Calculated properties

According to SevenNet-l3i5 (machine-learned potential), Al3NiRhPt in P4mm (under uniaxial strain of -1.2% in the [110] direction) has a strain energy of 0.439 meV atom⁻¹ and a tension-positive uniaxial stress of -0.855 GPa.
According to PET-MAD-S 1.6 (machine-learned potential), HfSi5C3Ge3 in P3m1 has a formation energy from the elements of 0.20 eV/atom.
According to rev-vdW-DF2, AgF2 (silver difluoride) in Immm has a theoretical E_gap of 0.00 eV. Experimentally, AgF2 (alpha-AgF2, Pbca) has a band gap of 2.2 eV (ceramic, spectroscopic ellipsometry).
According to WC, Ca2GeF8 in C2/m has a theoretical E_gap of 5.33 eV.
According to revTPSS, Pb3Hg2S4Se in I-4m2 (on the lattice of Cd3Hg2S4Se) has a directional harmonic mean hole mass ⟨1/mh*⟩⁻¹ of 0.688 m_0.
According to vdW-DF, AlOsNbMg in F-43m has a mean atomic volume of 16.2 Å^3/atom.
According to HSE06 hybrid DFT, Ag3CuTi4Zr4 in I4mm has an average DOS within approximately ±0.4 eV of the Fermi level of 0.552 states/eV per atom.
According to HSE06 hybrid DFT, Al6NiPtTi4 in Imm2 ((001) in-plane biaxial strain of +1%) has a theoretical E_gap of 0.00 eV.